Computed values

Within r²SCAN+rVV10, PtAuTe₃ (platinum gold telluride) (P2₁/m) is found to have an exfoliation energy of 26.5 meV/Å², an exfoliation energy of 78 meV/atom, an exfoliation energy from a better stacking of 29.6 meV/Å², a layer states at Fermi level of 0.24 per eV per atom and a layer work function of 5.15 eV.
Within HSE06, a nearest-neighbor v_La–Hf_La pair in A-type lanthanum sesquioxide (remark: Hf_La–v_La(-4) may not be converged) is found to have a binding energy (positive if they attract) (Hf_La(-1) + v_La(-3) → Hf_La–v_La(-4)) of 0.18 eV.
F_O in La₂Ta₃O₈S₂ (Pnnm) (8h site at (0.21, 0.72, 0.25)) was studied in HSE06 (remark: further charges may be stable), where its transition level above valence band (+1/0) equals 1.22 eV and its transition level below conduction band (+1/0) equals 0.58 eV.
Within r2SCAN, a (111)-oriented intermetallic HoAu surface (Pm-3m) (top layer a half-occupied layer of Au, then Ho) is found to have an outer atoms move out from slab middle (Au) of -0.40 Å.
Within r2SCAN, the (110) face of Ca₂SnGe₂ (calcium tin germanide) (P4/mbm) (top layer Ca, then 2 Sn) is found to have a work function of 2.73 eV.
Ba4PdP (P2/m) was studied in r²SCAN+rVV10, where its volume equals 48.0 Å³/atom.
Cu on Cd's site in Cu2CdSnTe4 (I-42m) (in the growth that favours it most) was studied in r²SCAN+rVV10 with HSE06 band edges, where its formation energy with Fermi level in mid gap equals 0.08 eV.
The (010) face of zinc metaborate (ZnB₂O₄) (C2/c) (top layer 2 O, then Zn and 2 B, from the bulk band edges) was studied in HSE06, where its ionization energy equals 9.09 eV.
Within r²SCAN with HSE06 band edges, C_N in Mg₂ZnN₂ (magnesium zinc nitride) (I4/mmm) is found to have a unpaired electrons (charge +3) of 0.00, a unpaired electrons (charge +2) of 1, a unpaired electrons (charge +1) of 0.00, a unpaired electrons (charge 0) of 1 and a unpaired electrons (charge -1) of 0.00.
Within r2SCAN, a neutral Bi vacancy in YBiO4 (C2/c) (Bi-rich) is found to have a defect formation energy of 6.37 eV.
enargite Cu₃AsS₄ was studied in r2SCAN, where its energy of formation equals -0.28 eV/atom. Experimentally, it has a formation enthalpy of -172.2 kJ/mol (powder, 298 K, EMF).
Within r²SCAN with HSE06 band edges, Sb_Ni in CuNiSbS₃ (P2₁2₁2₁) (under the most favorable growth conditions for the defect) (remark: further charges may be stable) is found to have a formation energy with Fermi level at valence band top (charge +1) of 0.38 eV.
Within r2SCAN, the (0001) surface of MnFe3 (P63/mmc) (ending in MnFe3 over MnFe3) is found to have a tensile surface stress averaged over directions of 0.7 N/m.
The (010) surface of Ca2Cu2Al3 (C2/m) (ending in Ca2Cu2Al3 over Ca2Cu2Al3) was studied in r2SCAN, where its tensile surface stress averaged over directions equals 1.4 N/m.
Within r²SCAN+rVV10, the (001) face of rubidium cadmium tribromide (RbCdBr₃) (Pnma) (top layer Br, then Cd) is found to have a surface energy of 0.37 J/m2.
Within r2SCAN, a (10-10)-oriented intermetallic Ba₇Al₁₃ surface (P-3m1) (top layer Ba (out of Ba₃Al), then 2 Al and, on the other side, top layer Ba₂Al (out of Ba₃Al), then 2 Al) is found to have a mean surface energy of 0.68 J/m² and a mean tensile surface stress averaged over directions of 0.5 N/m.